Computed values

1. ordered Sn0.8Ge0.2Te [I4], sheared by +2.25% between the [100] and [001] axes: PET-OMat-S (machine-learned potential) E(ε) − E(0) -1.358 meV atom⁻¹, τ_shear -0.023 GPa
2. half-Heusler HfPdSn [F-43m], -2.4% biaxial strain in the (111) plane: PBEsol on HSE06 bands + SOC directionally averaged electron mobility at 300 K 246.0 cm2/V·s, electron mobility μ_n (avg. in strained plane, T = 300 K) 230.7 cm2/V·s, μ_n (300 K, normal to strain plane) 276.6 cm2/V·s, orientation-averaged mobility of holes at 300 K 174.0 cm2/V·s, ⟨μ_h⟩ in the strained plane (300 K) 212.9 cm2/V·s, p-type carrier mobility at 300 K, perpendicular to the plane of applied strain 95.97 cm2/V·s
3. CoPt8 [I4/mmm]: DFT (PBEsol) (remark: without LO-TO splitting) highest Γ-point phonon frequency 186 cm⁻¹
4. PbBrI [P21/m], under biaxial strain of +2% in the (100) plane, other dimensions fixed: DSH calculated electronic band gap 3.86 eV
5. HgPtCl6 [C2/m]: r²SCAN+D3(BJ) (remark: doubtful) conduction-band effective mass 1.38 mₑ
6. Zr2ZnAl [I4/mmm]: DFT (PBEsol) C13 92.80 GPa, C33 152.6 GPa, C44 94.91 GPa, free-carrier plasma energy averaged over all directions 4.501 eV, Drude plasma frequency for light polarized in the basal plane 5.029 eV, (ρλ)_avg over directions 11.22 10⁻¹⁶ Ω m²
7. Mo2B [P-31m]: HSE06 hybrid DFT C33 463.5 GPa, C44 175.7 GPa, maximum phonon frequency at Γ (simulation cell) 717.0 cm⁻¹, Hill-averaged Poisson ratio 0.276, polycrystalline longitudinal sound velocity 7.380 km/s, polycrystalline shear wave velocity 4.104 km/s
8. W2MoS5Te [P3m1]: PBEsol+SOC calculated electronic band gap 0.29 eV
9. ScSbNi2O6 [R3]: DFT (PBEsol) (remark: not the ground state) net magnetization 0.40 μ_B/atom
10. Sr4AuGa [P4/mmm]: MACE-MPA-0 (machine-learned potential) formation energy -0.40 eV/atom
11. ScMoV4 [F-43m]: PET-OMAD-S (machine-learned potential) formation energy 0.08 eV/atom
12. cubic Cu3N: HSE06 hybrid DFT mean atomic volume 13.9 Å^3/atom; vs measured: volume 13.87 Å³/atom (diffraction)
13. AgCuAl2Se4 [I-42m]: DFT (PBEsol) formation energy -0.56 eV/atom
14. Mo3Au2 [I4/mmm], same cell size and shape as Ta3Au2: HSE06 hybrid DFT frequency of the lowest Γ-point optical mode (negative values denote imaginary frequencies) 77.11 cm⁻¹
15. In2Ga2PAs3 [Pmm2]: r2SCAN meta-GGA formation energy -0.40 eV/atom
16. Ti4RhPd [P4/mmm]: DFT (PBEsol) ρλ figure of merit for basal-plane transport 10.54 10⁻¹⁶ Ω m², c-axis resistivity scaling figure of merit (ρ_0λ) 23.38 10⁻¹⁶ Ω m², Hill-averaged Poisson ratio 0.310, polycrystalline longitudinal sound velocity 5.975 km/s, polycrystalline shear wave velocity 3.137 km/s, θ_D^el 421.6 K
17. CaGa2Sb2O7 [R32]: OFR2 mean atomic volume 15.7 Å^3/atom
18. Ba4N2HCl [R-3m]: r2SCAN meta-GGA formation energy -1.13 eV/atom
19. Y3Ag2AuCu3In3 [Imm2]: PET-MAD-S 1.6 (machine-learned potential) polycrystalline shear wave velocity 1.664 km/s, θ_D^el 206.5 K
20. HfZrCu [P4/mmm]: DFT (PBEsol) (remark: without LO-TO splitting) highest Γ-point phonon frequency 196 cm⁻¹
21. LaPtGa2Al [Imm2]: r2SCAN meta-GGA formation energy -0.95 eV/atom
22. Ge2Bi2STe4 [R3m]: mBEEF calculated electronic band gap 0.68 eV
23. K3Ag3AsP [R3m]: DFT-LDA formation energy -0.35 eV/atom
24. AuIn2SbTe2 [I-4m2], same cell size and shape as AgIn2SbTe2: DFT (PBEsol) frequency of the lowest Γ-point optical mode (negative values denote imaginary frequencies) 22.88 cm⁻¹
25. CsIBr2 [P63/mmc]: HSE06 hybrid DFT formation energy -1.13 eV/atom
26. rutile HfO2: DFT (PBEsol) C44 105.1 GPa, maximum phonon frequency at Γ (simulation cell) 799.0 cm⁻¹, Hill-averaged Poisson ratio 0.300; vs measured: HfO2 (phase not stated): Poisson's ratio 0.25 (bulk value)
27. LaCo2NiC [P4/mmm]: r²SCAN+rVV10 DOS near E_F (about ±0.4 eV) 0.678 states/eV per atom
28. Ag5In [R32]: r2SCAN meta-GGA DOS near E_F (about ±0.2 eV) 0.250 states/eV per atom, free-carrier plasma energy averaged over all directions 7.248 eV, Drude plasma frequency for light polarized in the basal plane 7.083 eV, Drude plasma frequency for light polarized along c 7.566 eV, (ρλ)_avg over directions 11.97 10⁻¹⁶ Ω m², ρλ figure of merit for basal-plane transport 12.24 10⁻¹⁶ Ω m²
29. Gd2Si2O7 [C2/m], under biaxial strain of +1.5% in the (100) plane, other dimensions fixed: r2SCAN meta-GGA frequency of the lowest Γ-point optical mode (negative values denote imaginary frequencies) 78.86 cm⁻¹
30. ordered YInSe0.5S2.5 [P1]: SevenNet-0 (machine-learned potential) incompressibility 66 GPa
31. CuPN2 [I-42d]: RPA@r²SCAN formation energy -0.21 eV/atom
32. ordered Cs0.5K0.5TlPb [P4mm]: HISS calculated electronic band gap 0.00 eV